DFT results

When cubic cesium tin triiodide is calculated with HSE06 hybrid DFT, the calculated VBM–CBM gap is 0.66 eV.
We ran HSE06+D3 on HgICl (I212121) and found that its cell volume per atom is 34.2 Å^3/atom.
When Sc3AsO6 (I213) is calculated with r2SCAN+D4, the static relative permittivity is 18.2.
We ran r2SCAN meta-GGA on bismuth(III) arsenate (I41/amd) (remark: without LO-TO splitting) and found that its top zone-centre optical mode is 842 cm-1.
In the lab, InBO3 (R-3c) shows a bulk modulus of 158 GPa (synchrotron powder XRD in a diamond anvil cell at room temperature). When calcite-type indium orthoborate is calculated with r2SCAN meta-GGA, the bulk elastic modulus is 174 GPa.
When ordered Ba0.5Ca0.5TiO3 (R3) is calculated with r2SCAN meta-GGA, the calculated VBM–CBM gap is 2.93 eV.
We ran r2SCAN+D4 on CuAl2Se3Br2 (P-3m1) and found that its ΔHf is -0.86 eV per atom.
When BiSI (P4/mmm) is calculated with r2SCAN+D4, averaged at 300 K, the avg. mh* is 0.73 m_e.
We ran DFT (PBEsol) on the hafnium titanium oxide HfTi2O (Cmmm) and found that its PBEsol (∂P/∂T)_V at 300 K is 3.71 MPa/K.
We ran r2SCAN meta-GGA on Pb2OIF (Cmme) and found that its highest hole effective mass in any crystal direction is 2.354 m_e, its splitting between the top two valence bands at the VBM is 0.41 eV, its larger of the average electron and hole effective masses is 1.52 m_e and its average effective mass m* of the heavier charge carrier relative to that of the lighter one is 4.64.
We ran r2SCAN meta-GGA on Ti4NiH5 (Imm2) and found that its magnetic moment is 0.00 μB/atom.
When the barium manganese nitride Ba3MnN3 (P63/m) is calculated with r2SCAN+rVV10, the ħω_p (largest principal component) is 2.70 eV and the largest minus smallest principal plasma frequency is 2.36 eV.
When intermetallic LaZn2Ga2 (I4/mmm) is calculated with r2SCAN meta-GGA, the density is 6.98 g/cm^3, the decomposition energy ΔEd (compound minus competing phases) is -25 meV/atom, the crystal binding energy relative to isolated atoms is 3.10 eV per atom and the total DOS at the Fermi energy is 0.26 per eV per atom.
When thortveitite-type cadmium pyroarsenate (C2/m) is calculated with r2SCAN meta-GGA, the highest hole effective mass in any crystal direction is 8.88 m_e, the splitting between the top two valence bands at the VBM is 0.48 eV, the minimum energy separation to the next conduction band for states near the CBM is 4.33 eV, the minimum VB1–VB2 splitting over states near the VBM is 0.31 eV, the abs(Ec↑ − Ec↓) is 0.00 eV and the depth of the highest opposite-spin valence state below the valence band maximum is 0.00 eV.
When the yttrium nickel antimonide YNiSb (F-43m) is calculated with r2SCAN+rVV10, the electron band mass is 0.68 m_e.
We ran PBEsol, at 300 K with vibrations on Mg2Ir5B2As (P4/mbm) and found that its V(300 K) from PBEsol including phonons is 13.08 Å^3/atom.
When MoTe4I (P-1) is calculated with HSE06 with spin-orbit coupling, the calculated VBM–CBM gap is 0.88 eV.
We ran HSE06 hybrid DFT on Ca3Ga2Si3O12 (Ia-3d) and found that its calculated VBM–CBM gap is 6.44 eV.
We ran a calculation of effective masses (r2SCAN on HSE06's structure, without spin-orbit coupling) on the strontium calcium gold oxide Sr4CaAu2O8 (I4/mmm) and found that its smallest principal effective mass of holes is 1.38 m_e, its highest hole effective mass in any crystal direction is 3.31 m_e, its splitting between the top two valence bands at the VBM is 0.26 eV, its minimum energy separation to the next conduction band for states near the CBM is 1.10 eV and its minimum VB1–VB2 splitting over states near the VBM is 0.17 eV.
We ran r2SCAN+rVV10 with independent particles and HSE06's gap, at long wavelengths on Sr4SbBr5 (Immm) and found that its long-wavelength birefringence in the independent-particle approximation is 0.068 and its independent-particle refractive index in the long-wavelength limit is 2.03.
We ran phonons alone in r2SCAN, at 300 K on NbGeSb (P4/nmm) and found that its electron MFP at 300 K from r²SCAN is 13.4 nm.
We ran r2SCAN meta-GGA on Na2Ba4O4(O2) (R3m) and found that its magnetic moment is 0.00 μB/atom.
We ran HSE06 hybrid DFT on LiZr2N3 (Cmcm) and found that its calculated VBM–CBM gap is 1.36 eV.
We ran r2SCAN meta-GGA on CaBe2N2 (I4/mcm) and found that its electronic part of the relative permittivity at the r²SCAN level is 4.77.